{"formula": "TaMoS₂Se₂", "sg": "P3m1, No. 156", "case": "(0001)-plane biaxial strain: -4.5%", "xc": "PBE", "density of states within about 0.2 eV of the Fermi energy [states/eV per atom]": 0.493}
{"formula": "ordered InSe₀.₆₂₅S₀.₃₇₅", "sg": "P3m1, No. 156", "xc": "BLYP+D3", "direction-averaged hole mass mh (harmonic mean) [mₑ]": 0.147}
{"formula": "Ga₂NI", "sg": "P-6m2, No. 187", "xc": "rVV10", "formation enthalpy [eV/atom]": -0.06}
{"formula": "alpha-gallium(III) arsenate", "xc": "PBE", "electron effective mass [mₑ]": 0.44}
{"formula": "B1 zirconium(III) nitride", "xc": "revPBE", "density of states within about 0.2 eV of the Fermi energy [states/eV per atom]": 0.347, "Fermi velocity averaged over the Fermi surface [10⁵ m/s]": 9.847, "polycrystalline shear modulus in the Voigt-Reuss-Hill approximation [GPa]": 147.4, "VRH Young's modulus [GPa]": 367.4, "elastic stiffness c11 [GPa]": 510.8, "elastic stiffness c12 [GPa]": 106.9, "expt.": "shear modulus = 160 GPa, Young's modulus = 510 GPa (fcc), C11 = 471 GPa (295 K, neutron scattering), C12 = 88 GPa (rock salt)"}
{"formula": "cubic barium metastannate", "sg": "Pm-3m, No. 221", "case": "-0.5% strain applied along the [111] axis", "xc": "vdW-DF2", "remark": "without LO-TO splitting", "ω_max(Γ) [cm-1]": 530, "expt.": "BaSnO3 (cubic perovskite, Pm-3m): highest zone-centre phonon = 723 cm⁻¹ (single crystal, LO3 mode, flux-grown, far-IR spectroscopy)"}
{"formula": "InGa₂AlO₆", "sg": "R3, No. 146", "case": "(0001)-plane biaxial strain: -4.5%", "xc": "PBE+D3", "direction-averaged hole mass mh (harmonic mean) [mₑ]": 1.963}
{"formula": "ordered Ge₀.₁Si₀.₉", "sg": "R3m, No. 160", "xc": "AM05", "remark": "doubtful: it includes the strain energy of another functional's geometry", "formation enthalpy [eV/atom]": 0.01}
{"formula": "w-BN", "sg": "P63mc", "case": "+2% uniaxial strain along [1-100]", "xc": "GW (G₀W₀@PBE)", "theoretical minimum direct energy gap [eV]": 10.01, "expt.": "BN (hexagonal (h-BN), P63/mmc): smallest direct gap = 6.4 eV (film, 300 K, photocurrent spectroscopy)"}
{"formula": "K₂Ag₂SeTe", "sg": "P4mm, No. 99", "xc": "PET-MAD-S 1.6 (machine-learned potential)", "formation enthalpy [eV/atom]": -0.78}
{"formula": "Al2NbSbO8", "sg": "Cm", "xc": "MACE-MPA-0 (machine-learned potential)", "bulk modulus K [GPa]": 165}
{"formula": "ordered Si₂.₅Ge₀.₅C₂", "sg": "I-4, No. 82", "case": "biaxially strained by +1% in the (001) plane, cell otherwise fixed", "xc": "PBE", "avg. NN distance rNN [Å]": 1.973, "shortest Ge nearest-neighbour distance [Å]": 2.281, "distance from Ge to its farthest first-shell neighbor [Å]": 2.281}
{"formula": "NbV", "sg": "Cmmm, No. 65", "xc": "LAK", "theoretical VBM–CBM gap [eV]": 0.00}
{"formula": "KTiOSe", "sg": "Pmm2, No. 25", "xc": "SCAN", "net magnetic moment μ [Bohr magnetons per atom]": 0.25}
{"formula": "cubic gallium monoarsenide", "xc": "PBEsol", "formation enthalpy [eV/atom]": -0.32, "expt.": "formation enthalpy = -74.1 kJ/mol (zincblende, 298.15 K)"}
{"formula": "ordered CoGe₀.₂₅Si₀.₇₅", "sg": "R3, No. 146", "case": "(0001)-plane biaxial strain: +0.75%", "xc": "r2SCAN", "cell parameter a [Å]": 6.301, "length of lattice vector c [Å]": 7.671, "density [g/cc]": 7.416, "avg. NN distance rNN [Å]": 2.310, "shortest Ge nearest-neighbour distance [Å]": 2.334, "distance from Ge to its farthest first-shell neighbor [Å]": 2.772}
{"formula": "Cd3BeS3Se", "sg": "R3m", "case": "+3% shear strain between [1-100] and [11-20]", "xc": "r2SCAN", "theoretical VBM–CBM gap [eV]": 1.91}
{"formula": "W3MoS8", "sg": "P-6m2", "case": "+1.2% uniaxial strain along [0001]", "xc": "B3LYP", "theoretical VBM–CBM gap [eV]": 1.90, "expt.": "Mo0.25W0.75S2 (alloy, P63/mmc): band gap = 2.27 eV (1 layer, 300 K, scanning tunnelling spectroscopy)"}
{"formula": "MoP₂ (molybdenum diphosphide)", "sg": "C2/m, No. 12", "xc": "PBE", "density of states within about 0.2 eV of the Fermi energy [states/eV per atom]": 0.225}
{"formula": "Pd₂Si (dipalladium silicide)", "sg": "Fm-3m, No. 225", "xc": "BLYP", "atomic volume [Å³ per atom]": 16.8, "expt.": "Pd2Si (P-62m): volume = 13.94 Å³/atom (diffraction)"}
{"formula": "TaGe", "sg": "P6₃/mmc, No. 194", "xc": "r2SCAN", "density of states within about 0.2 eV of the Fermi energy [states/eV per atom]": 0.777, "Fermi velocity averaged over the Fermi surface [10⁵ m/s]": 4.232}
{"formula": "HfTi7N8", "sg": "P2/m", "xc": "r2SCAN", "atomic volume [Å³ per atom]": 9.8}
{"formula": "SnGe₂N₄", "sg": "Pm, No. 6", "case": "-2.25% strain applied along the [100] axis", "xc": "PBE", "atomic volume [Å³ per atom]": 13.8}
{"formula": "Y5Al3N8", "sg": "C2/m", "xc": "PET-OMat-S (machine-learned potential)", "remark": "without LO-TO splitting", "ω_max(Γ) [cm-1]": 683}